First-principles data

Within DFT-r2SCAN, BaYPdNiO<sub>5</sub> in P4mm (at 7.5 GPa) is found to have a volume of 12 Å³/atom.

AgZn<sub>2</sub>GaO<sub>4</sub> in I-42m (at 16 GPa) was studied in DFT-HSE06, where its volume equals 11 Å³/atom.

Nb<sub>4</sub>Te<sub>7</sub>Se in Cm was studied in r²SCAN+rVV10, where its volume equals 27 Å³/atom.

Measurements on CdS (F-43m) find a volume of 24.81 Å³/atom (diffraction). Within DFT-r2SCAN, CdS in P6<sub>3</sub>mc is found to have a volume of 25 Å³/atom.